Formula  Symmetry  Case  Functional  Remark  Result  observed
SrCaNI  R-3m  -  GGA-PBEsol  -  volume 24.1 Å³/atom  -
CsAuC2  P4_2/mmc  -  HSE06 hybrid DFT  without LO-TO splitting  highest zone-center phonon 2079 cm-1  CsAuC2 (P4/mmm): highest zone-centre phonon = 1993 cm⁻¹ (powder, Raman)
Ba2La2O5  P21/c  -  SevenNet-l3i5 (machine-learned potential)  -  formation energy -3.02 eV/atom  -
VIrCoSn  F-43m  -  r2SCAN meta-GGA  doubtful: it includes the strain energy of another functional's geometry  formation energy -0.23 eV/atom  -
SiO2  P21/c  -2.25% biaxial strain in the (100) plane, other dimensions held  GGA-PBEsol  -  electron effective mass 0.56 m_e  SiO2 (amorphous): electron mass = 0.5 m_e (film, tunnelling effective mass, thermally grown thin oxide, Fowler-Nordheim tunnelling)
PbTi2RuO6  Fm-3m  at 8 GPa  WC  -  magnetic moment 0.40 μB/atom  -
CdGe3Se2Te2  R3m  -  DFT-LDA  doubtful: it includes the strain energy of another functional's geometry  formation energy -0.20 eV/atom  -
Mg3NbIr4  I4/mmm  -  DFT-LDA  doubtful: it includes the strain energy of another functional's geometry  energy relative to the P4/mmm order 25.07 meV/atom  -
CdCl2 (cadmium chloride)  -  two-dimensional crystal  r2SCAN+D3(BJ)  -  electron affinity 3.65 eV  -
Ag2CoAu9  C2/m  -  PBEsol+SOC  -  density of states within about 0.4 eV of the Fermi level 0.543 states/eV per atom; largest spin moment on one atom 1.779 μB; largest orbital moment on one atom, in size 0.107 μB  -
NbIr  P2/m  -  BEEF-vdW  -  density of states within about 0.2 eV of the Fermi level 0.996 states/eV per atom  -
Cd3Mg2Se4Te  R3m  -  GGA-PBEsol  doubtful: the gap is so narrow that the bands may be inverted  hole mass (harmonic mean over directions) 0.248 m_e  -
PdTe (palladium monotelluride)  P6_3mc  -  GGA-PBEsol  -  theoretical band gap 0.00 eV  PdTe (P63/mmc): band gap = 0 eV (a metal, no gap)
CuInTe2  Pmn21  -  GGA-PBEsol  -  elastic Debye temperature 185.4 K  CuInTe2 (I-42d): Debye temperature = 191 K (calorimetric, low-temperature heat capacity)
In2B2PAs3  Cm  +1.5% (010) biaxial strain  HSE06 hybrid DFT  -  theoretical band gap 0.44 eV  -
TiNbGe2Si2  F222  -  GGA-PBEsol  -  volume 14.9 Å³/atom  -